Computed values

HSE06 gives CdSiP2 in I-42d, No. 122 a theoretical widest band gap in the vicinity of the Fermi level of 2.026 eV and a theoretical energy gap between occupied and unoccupied states of 2.026 eV. Measurements on CdSiP2 (I-42d) find a band gap of 2.2 eV.
SOGGA11 gives wurtz-stannite FeCu2SiS4 a maximum local spin moment of 3.167 μ_B. As measured, FeCu2SiS4 (Pmn21) has an ordered moment of 2.9 μB (for Fe, give or take 0.1, at 2 K, by neutron diffraction, on a powder).
HSEsol predicts that a Cu-for-vanadium substitution in zircon-type VLaO4 (1 of 6 replaced) has a theoretical widest band gap in the vicinity of the Fermi level of 2.191 eV, a theoretical energy gap between occupied and unoccupied states of 0.000 eV, a total magnetic moment per cell of 2 μ_B and a maximum local spin moment of 0.879 μ_B. In the lab, undoped VLaO4 (monoclinic monazite, P21/c) shows a band gap of 3.5 eV (powder).
r²SCAN predicts that a neutral Zn vacancy defect in ZnPVO5 in C2/c, No. 15 (relative to the pure elements, supercell of 32 atoms) has an energy of formation of 1.16 eV.
EAM (force field) predicts that a (10-10) slab of Ni3Co3W2 in R32, No. 155 (film thickness 5.8 Å) has a surface energy of 1.64 J/m^2.
HISS predicts that a Mg-for-Be substitution in Be2SrK2F8 in R-3m, No. 166 (1 of 8 replaced) has a theoretical widest band gap in the vicinity of the Fermi level of 10.43 eV and a theoretical energy gap between occupied and unoccupied states of 10.43 eV.
r2SCAN+rVV10 gives a (11-20) slab of In4Ni2Mg in R-3m, No. 166 (film thickness 10.7 Å) a density of states N(E) averaged over approximately E_F ± 0.2 eV of 0.487 states/eV per atom.
PET-OMat-S (machine-learned potential) predicts that Ru3Co2MnCa3P6 in F222, No. 22 has a mean atomic volume of 15.5 A^3/atom.
rVV10 gives a free-standing 2D crystal of TaHfSe in P4/nmm, No. 129 (1L) a work function of 4.20 eV.
PBEsol predicts that Si substituting for V in Cu3V2O8 in P21/c (1 in 4) (remark: not the ground state) has a ΔE_sub of 0.52 eV.
PBEsol gives the (100) surface of MnAg3Se4 in I-42m (11.7 Å film) a density of states N(E) averaged over approximately E_F ± 0.2 eV of 0.367 states/eV per atom, a spin polarisation of the electronic states near the Fermi level of 56.30 % and a maximum local spin moment of 2.738 μ_B.
BEEF-vdW gives In4BiSb3S8 in R-3m a density of states N(E) averaged over approximately E_F ± 0.4 eV of 0.170 states/eV per atom.
HSE12s gives a neutral Y vacancy defect in a sheet of InYI6 (32-atom supercell) an electron affinity of 5.48 eV.
PET-MAD-S 1.6 (machine-learned potential) gives ordered TiIrSi0.5Ge0.5 in P-6m2, No. 187 a heat of formation of -0.84 eV atom⁻¹.
PET-OMat-S (machine-learned potential) gives a (11-20) slab of AlAuHf in P-6m2, No. 187 (film thickness 4.4 Å) a surface energy of 1.46 J/m^2.
DD-PBE0 predicts that monoclinic Gd2O3 in C2/m, No. 12 has a theoretical widest band gap in the vicinity of the Fermi level of 5.432 eV, a theoretical energy gap between occupied and unoccupied states of 5.432 eV and a maximum local spin moment of 6.918 μ_B. As measured, it has an optical gap of 5.1 eV (roughly, at an unstated temperature, by electron energy-loss spectroscopy, on a thinned polycrystal).
r2SCAN+D3(BJ)-ATM gives the (11-20) surface of Y4Ag2InGa in R-3m (10.2 Å film) a density of states N(E) averaged over approximately E_F ± 0.2 eV of 0.679 states/eV per atom.
HSE03 predicts that Ta substituting for W (next to 3 S and 3 Se) in W2S3Se in P3m1 (25% Ta) (remark: doubtful: the moment doesn't fit the electron count, so bands are partly filled on this k-mesh) has a theoretical energy gap between occupied and unoccupied states of 0.000 eV, a total magnetic moment per cell of 0.520 μ_B and a maximum local spin moment of 0.301 μ_B.
SevenNet-l3i5 (machine-learned potential) gives W6V5Ta in Immm, No. 71 a min. optical phonon freq. at Γ (imag. as negative) of 94.45 cm^-1.
HSE06 gives Mg6Hg3SeS5Te3 in P31m, No. 157 a heat of formation of -0.99 eV atom⁻¹.
PBEsol predicts that Cu6NiPt in C2/m, No. 12 has a B_0 of 190 GPa.
SevenNet-l3i5 (machine-learned potential) gives Pt substituting for Ru (5-fold site) in LaRu2Sb2 in Cmme (1 in 12) a ΔE_sub of -1.20 eV.
r2SCAN+rVV10 predicts that neutral antisite Fe on the Ge sublattice in ordered LaFeGe0.5Si0.5 in P4mm, No. 99 (24-atom supercell) has a spin polarisation of the electronic states near the Fermi level of -44.74 % and a maximum local spin moment of 2.817 μ_B.
PBEsol gives Al2RhRu in P4/mmm, No. 123 (remark: doubtful: it relaxed to a cell whose proportions differ from the given one's by over 8%) a theoretical band gap of 0.00 eV.